First-principles data

gupeiite (Fe3Si); r2SCAN+rVV10; density of states within about 0.4 eV of the Fermi level: 0.724 states/eV per atom; spin polarisation near the Fermi level: -40.33 %; largest spin moment on one atom: 2.650 μB; vs expt.: ordered moment = 1.35 μB (DO3 ordered, for Fe, polarized neutron diffraction)
orthorhombic Pd3Cu13 (space group Amm2, No. 38), neutral Cu_Pd center (next to 11 Cu and 1 Pd), 32-atom cell; HSE; density of states within about 0.4 eV of the Fermi level: 0.205 states/eV per atom
trigonal NbMo2RuN4 (space group P3m1, No. 156), neutral Ru_Mo center (site 2 of 2), 32-atom cell; HSE; density of states within about 0.4 eV of the Fermi level: 0.351 states/eV per atom
BaAuGe (space group P213), Pt substituting for Au, 25% Pt; BEEF-vdW; density of states within about 0.4 eV of the Fermi level: 0.478 states/eV per atom
monoclinic Sr5PtAg2 (space group C2/c, No. 15); HSE; density of states within about 0.4 eV of the Fermi level: 0.517 states/eV per atom
tetragonal BaTa4O6 (space group P4/mmm, No. 123), Sr_Ba center, 1 in 4; r²SCAN; density of states within about 0.4 eV of the Fermi level: 0.183 states/eV per atom
Fe2P-type Pt2Ge (space group P-62m, No. 189), Mg_Ge center (site 1 of 2), 11.1% Mg; r²SCAN; density of states within about 0.4 eV of the Fermi level: 0.304 states/eV per atom
cubic perovskite BaNbO3 (space group Pm-3m), Na substituting for Nb, 1 in 8; WC (remark: doubtful); density of states within about 0.4 eV of the Fermi level: 0.209 states/eV per atom
monoclinic Sc4Sb2AsTe (space group P2/m, No. 10), Ge_As center, 1 in 4; r²SCAN; density of states within about 0.4 eV of the Fermi level: 0.298 states/eV per atom
cubic TaCo2Al (space group Fm-3m, No. 225), Na_Ta center, 1 in 8; MS-PBEl; density of states within about 0.4 eV of the Fermi level: 0.316 states/eV per atom; spin polarisation near the Fermi level: 80.98 %; net spin moment of the cell: 12 μB; largest spin moment on one atom: 0.995 μB
rhombohedral La2PTe (space group R-3m, No. 166), S_Te center, 1 in 7; r²SCAN; density of states within about 0.4 eV of the Fermi level: 0.412 states/eV per atom
orthorhombic CoFe3Ni8 (space group Fmmm, No. 69); r²SCAN; density of states within about 0.4 eV of the Fermi level: 0.641 states/eV per atom; spin polarisation near the Fermi level: -57.65 %; largest spin moment on one atom: 3.119 μB
Ta3WTi2C6 (space group P-1), neutral Ta vacancy (site 1 of 2), 24-atom cell; HSE; density of states within about 0.4 eV of the Fermi level: 0.215 states/eV per atom
monoclinic CaMg8Al4 (space group C2/m, No. 12), neutral Al_Mg center (14-fold site), 26-atom cell; r²SCAN; density of states within about 0.4 eV of the Fermi level: 0.373 states/eV per atom
orthorhombic CoAl3 (space group Cmcm, No. 63), neutral V_Al center (12-fold site), 24-atom cell; r2SCAN+rVV10 (remark: doubtful: the cells may be in different spin or electronic states, so their differences needn't come from the stated change); density of states within about 0.4 eV of the Fermi level: 0.329 states/eV per atom
tetragonal Cu5AlP (space group P4/mmm, No. 123), Te_P center, 1 in 4; HSE12s; density of states within about 0.4 eV of the Fermi level: 0.218 states/eV per atom
Hf4ZrRh (space group P4/mmm); LDA (VWN); density of states within about 0.4 eV of the Fermi level: 1.103 states/eV per atom
tetragonal ZnGeAs2 (space group P-4m2, No. 115); DFT-LDA; density of states within about 0.4 eV of the Fermi level: 0.089 states/eV per atom
La4PdSeS2 (space group P2/m); r²SCAN; density of states within about 0.4 eV of the Fermi level: 0.591 states/eV per atom
rhombohedral Co4Pd8NiPt3 (space group R3m, No. 160); SOGGA11; density of states within about 0.4 eV of the Fermi level: 1.240 states/eV per atom; spin polarisation near the Fermi level: -38.66 %; largest spin moment on one atom: 1.961 μB
monoclinic Y3BiTe2 (space group C2/m, No. 12), La_Y center (site 2 of 2), 1 in 15; DFT-LDA; density of states within about 0.4 eV of the Fermi level: 0.445 states/eV per atom
α-SnO (space group P4/nmm), Pt substituting for Sn, 1 in 16; DFT-LDA; density of states within about 0.4 eV of the Fermi level: 0.046 states/eV per atom
Cr3Si-type Ti3Pt; SCAN; density of states within about 0.4 eV of the Fermi level: 1.138 states/eV per atom
Ti3AlC (space group R-3m), W substituting for Al, 1 in 7; r2SCAN+SOC; density of states within about 0.4 eV of the Fermi level: 0.566 states/eV per atom
tetragonal ScPt2Zn (space group P4/mmm, No. 123), neutral V_Sc center, 32-atom cell; DFT-LDA; density of states within about 0.4 eV of the Fermi level: 0.314 states/eV per atom
hexagonal YPd6Ga4 (space group P-6m2, No. 187), Hg_Ga center (9-fold site), 1 in 12; HSE; density of states within about 0.4 eV of the Fermi level: 0.334 states/eV per atom
antifluorite K2IrBr6; GGA-PBEsol; density of states within about 0.4 eV of the Fermi level: 0.724 states/eV per atom
D03 Fe3Ge, Cd_Fe center (next to 8 Fe), 1 in 24; N12; density of states within about 0.4 eV of the Fermi level: 1.027 states/eV per atom; spin polarisation near the Fermi level: -9.34 %; net spin moment of the cell: 36.63 μB; largest spin moment on one atom: 2.467 μB
cubic V7Co (space group Im-3m, No. 229), Zr_V center (next to 8 V), 1 in 28; r²SCAN; density of states within about 0.4 eV of the Fermi level: 1.252 states/eV per atom
La2Pd2In (space group P4/mbm), Ag substituting for Pd, 1 in 12; GGA-PBEsol; density of states within about 0.4 eV of the Fermi level: 0.670 states/eV per atom
orthorhombic Nb5W (space group Cmmm, No. 65), neutral V_Nb center (next to 4 Nb and 4 W), 24-atom cell; OFR2; density of states within about 0.4 eV of the Fermi level: 1.193 states/eV per atom
orthorhombic WAl3 (space group Pmm2, No. 25), neutral W_Al center (site 1 of 3), 32-atom cell; optB86b-vdW; density of states within about 0.4 eV of the Fermi level: 0.391 states/eV per atom